Simulation summary

Within LAK, aluminum antimonide (AlSb) (F4̄3m) is found to have a calculated smallest valence-to-conduction band gap at the same k-point of 1.906 eV. Measurements on it find a smallest direct gap of 2.22 eV (zincblende, 298 K, electroreflectance).

Within DFT-r2SCAN, the Cu-In-Bi compound Cu₄InBi (P6̄m2) (at 8 GPa) is found to have a calculated energy band gap of 0.00 eV.

hafnium titanium niobium nitride (HfTiNb₂N₄) (P2/m) was studied in DFT (LDA), where its electronic density of states near the Fermi level (within about 0.2 eV) equals 0.398 states/eV per atom.

WMo₃S₃Te₅ (Pm) was studied in DFT (LDA) (remark: doubtful), where its me* equals 0.61 m_0.

Within vdW-DF-cx, wurtzite LiF is found to have a volume of 10.7 Å^3/atom. In experiments on LiF (Fm-3m), the volume is 8.17 Å³/atom (diffraction).

Within PBE+D3(BJ), Se (Pmma) (remark: doubtful: it relaxed to a cell whose proportions differ from the given one's by over 8%) is found to have an electronic density of states near the Fermi level (within about 0.2 eV) of 0.462 states/eV per atom and an average Fermi velocity of 12.83 10⁵ m/s.

Within DFT-PBE, hafnium tin oxide (HfSnO₄) (P2/c) (-1.2% biaxial strain in the (010) plane) is found to have a cell parameter a of 5.614 Å, a lattice constant b of 5.762 Å, a lattice constant c of 5.952 Å, a density of 7.094 g/cc, a mean NN distance of 2.063 Å and a minimum first-shell distance around Hf of 2.052 Å.

the Co-Al compound CoAl (R3̄m) (+1% biaxial strain in the (0001) plane) was studied in DFT-PBE, where its cell parameter a equals 2.737 Å, its lattice constant c equals 24.39 Å, its density equals 5.411 g/cc, its mean NN distance equals 2.472 Å, its minimum first-shell distance around Al equals 2.504 Å and its largest Al–ligand distance in the first coordination shell equals 2.860 Å. Measurements on unstrained CoAl (Pm-3m) find a density of 6.1 g/cm³.

K4AgAuP2 (Cm) was studied in DFT-r2SCAN (remark: doubtful: it includes the strain energy of another functional's geometry), where its E_rel (reference: C2/m ordering, 100% unlike pairs) equals 0.593 meV atom⁻¹.

Within DFT-PBEsol, the Ag-Cu-In compound AgCu₂In (F4̄3m) (remark: without LO-TO splitting) is found to have a top zone-centre optical mode of 176 cm^-1.

Within PBE+D3(BJ), In3GaTeSe3 (P3m1) (-1.2% biaxial strain in the (0001) plane) is found to have a lattice strain perpendicular to the (0001) planes of 0.853 %.

Within DFT-PBEsol, Re₃Sb₂S₃ (P6̄2m) is found to have a ΔEf of 0.32 eV per atom.

titanium niobium silicide (TiNbSi₄) (Amm2) was studied in PET-OMAD-S (machine-learned potential), where its Hill-averaged shear modulus GH equals 90.33 GPa and its Hill-averaged Young's modulus equals 224.1 GPa.

Tl₆SiGeF₁₄ (Cmmm) (-1.2% biaxial strain in the (100) plane) was studied in DFT-PBEsol, where its volume equals 16.5 Å^3/atom.

Hf₃TiS₃Se₅ (P3m1) was studied in PBE+D3(BJ), where its electronic density of states near the Fermi level (within about 0.4 eV) equals 0.143 states/eV per atom.

Within DFT-PBE, Ni₂NBr (P4̄m2) is found to have an electronic density of states near the Fermi level (within about 0.2 eV) of 0.726 states/eV per atom and an average Fermi velocity of 2.278 10⁵ m/s.

the Ta-Co compound TaCo₃ (R3̄m) (+4.5% uniaxial strain along [0001], other dimensions held) was studied in DFT-PBEsol, where its electronic density of states near the Fermi level (within about 0.4 eV) equals 1.237 states/eV per atom, its E(ε) − E(0) equals 35.62 meV atom⁻¹ and its tension-positive uniaxial stress equals 21.00 GPa.

ordered AlAs₀.₂₅Sb₀.₇₅ (I4̄2m) (+2.4% biaxial strain in the (001) plane) was studied in SCAN, where its me* equals 0.22 m_0.

Within DFT-PBEsol, kalsilite KAlSiO₄ (P31c) is found to have a cell parameter a of 5.158 Å, a lattice constant c of 8.804 Å, a density of 2.590 g/cc, a mean NN distance of 1.832 Å, a minimum first-shell distance around Al of 1.741 Å and a largest Al–ligand distance in the first coordination shell of 1.752 Å. In the lab, KAlSiO4 (P31c) shows a = 5.16, c = 8.71 Å (trigonal kalsilite, stuffed tridymite type, diffraction). In the lab, KAlSiO4 (kaliophilite) shows a density of 2.493 g/cm³ (single crystal, natural mineral, specific gravity).

LuTbMn4 (F-43m) was studied in DFT-PBEsol, where its density equals 10.56 g/cc, its mean NN distance equals 2.628 Å, its cell parameter a equals 7.035 Å and its mean distance between the manganese site and the 6 closest atoms equals 2.487 Å.

Within SevenNet-l3i5 (machine-learned potential), sodium tantalum oxide (NaTa₃O₈) (Pmmn) is found to have a ΔEf of -2.74 eV per atom.

Within DFT-PBEsol, ordered W₀.₅Mo₀.₅N (P3m1) (-0.75% biaxial strain in the (0001) plane) is found to have an electronic density of states near the Fermi level (within about 0.4 eV) of 0.402 states/eV per atom.

Within PET-OMat-S (machine-learned potential), RuCo2Si6 (P-3m1) is found to have an elastic stiffness constant C44 of 65.97 GPa.

Within DFT-r2SCAN, HfGeO₄ (P4/nbm) (remark: doubtful) is found to have a hole effective mass (harmonic mean over directions) of 2.047 m_0.

the Fe-Pd-Cu compound Fe₄Pd₇Cu₁₇ (P4/mmm) was studied in DFT-PBE, where its net magnetization equals 0.44 μ_B/atom.

Within DFT-PBEsol, Cd3F2Br2Cl2 (Fmmm) is found to have a cell parameter a of 8.465 Å, a lattice constant b of 10.57 Å, a lattice constant c of 11.29 Å, a density of 3.985 g/cc, a mean NN distance of 2.366 Å and a minimum first-shell distance around F of 2.116 Å.

Within LDA+SOC, lanthanum scandium germanide (LaScGe) (I4/mmm) (remark: doubtful: it includes the strain energy of another functional's geometry) is found to have a ΔEf of -0.74 eV per atom.

rock-salt YAs (Fm-3m) (-2.25% uniaxial strain along [001]) was studied in rSCAN (remark: without LO-TO splitting), where its top zone-centre optical mode equals 207 cm^-1.

Within DFT-PBEsol, BCT-ZnO is found to have an elastic stiffness constant C33 of 232.4 GPa, an elastic stiffness constant C44 of 31.93 GPa, a Voigt-Reuss-Hill Poisson ratio ν_VRH of 0.384, a longitudinal wave speed cL in a polycrystal of 5.703 km s⁻¹, a polycrystalline transverse sound velocity of 2.476 km s⁻¹ and a Debye temperature from elastic constants of 360.5 K. Experimentally, ZnO (P63mc) has a Poisson's ratio of 0.34, a longitudinal speed of sound of 6.4 km/s (300 K) and a Debye temperature of 416 K. Experimentally, ZnO (zincite, P63mc) has a transverse speed of sound of 2.95 km/s.

the Mo-Co compound Mo₂Co (Fm3̄m) was studied in revPBE (remark: not the ground state; doubtful), where its net magnetization equals 0.27 μ_B/atom.

Within Stillinger-Weber (force field), ordered Cd₀.₄Zn₀.₆S (R3m) (+2.4% biaxial strain in the (0001) plane) is found to have a volume of 22.3 Å^3/atom.

Within DFT-PBEsol, the Lu-Hf-Nb-Al compound LuHfNbAl (Pmm2) is found to have an electronic density of states near the Fermi level (within about 0.2 eV) of 1.298 states/eV per atom and an average Fermi velocity of 2.519 10⁵ m/s.